First-principles data

When beta-trilithium nitride is calculated with PBEsol, the bulk modulus B is 70 GPa. When defect chalcopyrite zinc gallium telluride (I-4, No. 82) is calculated with PBEsol, the atomic volume is 29.6 Å³ per atom. When potassium lanthanum sulfide (KLaS₂) (R-3m, No. 166) (at 3 GPa) is calculated with HSE06@PBE, the theoretical electronic band gap is 3.42 eV. As measured, KLaS2 (R-3m) has a band gap of 3.82 eV (doped, band edge in photoluminescence excitation). When TiSiC₂ (P-4m2, No. 115) (+2% biaxial strain in the (110) plane, other dimensions held) is calculated with rSCAN, the average electron effective mass is 0.52 m0. When ScAuGa (P6₃mc, No. 186) is calculated with r2SCAN, the atomic volume is 18.3 Å³ per atom. We ran RPBE on marcasite-type RuTe2 (Pnnm) and found that its theoretical smallest valence-to-conduction band gap at the same k-point is 1.095 eV. When B2 ScPt is calculated with PBE, the formation energy is -1.21 eV per atom. As measured, it has a formation enthalpy of -209.6 kJ/mol. We ran PBEsol+D3 on cubic zinc monosulfide (at 3 GPa) and found that its mh* (harmonic average over directions) is 0.365 m0. In the lab, ZnS (zincblende, F-43m) at ambient pressure shows a hole mass of 0.59 m_e (300 K).